GdOH [R-3m, rhombohedral] by mTASK => highest spin magnetic moment among all atomic sites 6.773 μ_B
iron carbodiimide [P-6m2, hexagonal] by HSEsol => highest spin magnetic moment among all atomic sites 3.610 μ_B
Cu2CoGaSe4 [Fmm2], spins up-up-down by HSE => highest spin magnetic moment among all atomic sites 2.441 μ_B
Eu2H3Cl [P-3m1, trigonal], +2.4% (0001) biaxial strain by PBEsol+SOC => highest spin magnetic moment among all atomic sites 6.589 μ_B, largest absolute orbital contribution to an atom's magnetic moment 0.113 μ_B
Ir6CoNi [C2/m], spins 120° spiral by GGA-PBEsol (remark: doubtful) => highest spin magnetic moment among all atomic sites 0.296 μ_B, ΔE with respect to the parallel-spin start 5.112 meV per Co atom
CuSn3Zn2O6 [Cmm2] by vdW-DF-cx => highest spin magnetic moment among all atomic sites 0.002 μ_B
copper metavanadate [P-1, triclinic], -0.8% (001) biaxial strain by PBEsol+U => highest spin magnetic moment among all atomic sites 0.677 μ_B [lab value: unstrained CuV2O6 (triclinic, P-1): ordered moment 0.7 μB (for Cu, 0 K, powder neutron diffraction with NMR extrapolation)]
Ce2NOCl [P3m1, trigonal] by PBEsol+U => highest spin magnetic moment among all atomic sites 0.972 μ_B